How well do first-principles methods describe Ba2Ti2Fe2As4O (I4/mmm)?

### Band gap
| source | value | notes |
|---|---|---|
| HSE | 0.00 eV | calculated |
| r²SCAN | 0.00 eV | calculated |
| lab | 0 eV | a metal, no gap |

### Lattice constant a
| source | value | notes |
|---|---|---|
| GGA-PBEsol | 3.987 Å | calculated |
| lab | 4.028 Å | intergrowth of BaFe2As2 and BaTi2As2O |

### Lattice constant c
| source | value | notes |
|---|---|---|
| GGA-PBEsol | 26.47 Å | calculated |
| lab | 27.344 Å | intergrowth of BaFe2As2 and BaTi2As2O |
| lab | 27.344 Å | 298 K, diffraction |

### Plasma energy
| source | value | notes |
|---|---|---|
| r2SCAN, from the optical spectrum | 2.07 eV | calculated |
| lab | 2.68 eV | roughly, in the basal plane, at 300 K, from two-Drude fits to optical conductivity, on a single crystal |

### Volume
| source | value | notes |
|---|---|---|
| r²SCAN | 20.67 Å³/atom | calculated |
| GGA-PBEsol | 19.13 Å³/atom | calculated |
| CHGNet 0.3.0 (machine-learned potential) | 20.38 Å³/atom | calculated |
| PET-MAD-S 1.6 (machine-learned potential) | 19.85 Å³/atom | calculated |
| lab | 20.16 Å³/atom | 298 K, diffraction |